DFT results

Nb3Co2PdSi3 [P3m1] was studied in DFT-PBEsol, where its average volume per atom equals 16 A^3/atom.
Ti8Co6PdPt [P2/m] was studied in DFT-PBEsol (remark: doubtful), where its average volume per atom equals 13 A^3/atom.
Within AM05, WRu2Zn [Fm-3m] is found to have an average volume per atom of 14 A^3/atom.
Within PET-OMat-S (machine-learned potential), Y2Rh4In3 [P-3m1] is found to have an average volume per atom of 19 A^3/atom.
C10H14O4Pt [P-1] (-0.5% equibiaxial strain in (001)) was studied in rVV10, where its average volume per atom equals 9 A^3/atom. Measurements on unstrained C10H14O4Pt (P-1) find a volume of 9.54 Å³/atom (200 K, diffraction).
Within vdW-DF2, A15 Ti3Au is found to have an average volume per atom of 18 A^3/atom. Experimentally, Ti3Au (Pm-3n) has a volume of 16.54 Å³/atom (diffraction).
NOF [P212121] was studied in vdW-DF3-opt2, where its average volume per atom equals 14 A^3/atom.
gamma-lithium phosphate was studied in r2SCAN+D3(BJ)-ATM, where its average volume per atom equals 10 A^3/atom. Measurements on it find a volume of 9.93 Å³/atom (diffraction).
Ru7Al [I4/mmm] was studied in DFT-PBEsol, where its average volume per atom equals 13 A^3/atom.
Within GAM, Eu2H3Cl [P-3m1] is found to have an average volume per atom of 18 A^3/atom.
Within DFT-HSE06, CuAl8 [I4/mmm] is found to have an average volume per atom of 16 A^3/atom.
AgAuCl4 (silver tetrachloroaurate) [C2/m] (+1.5% [001] uniaxial strain) was studied in rev-vdW-DF2, where its average volume per atom equals 26 A^3/atom. In experiments on unstrained AgAuCl4 (C2/c), the volume is 24.88 Å³/atom (diffraction).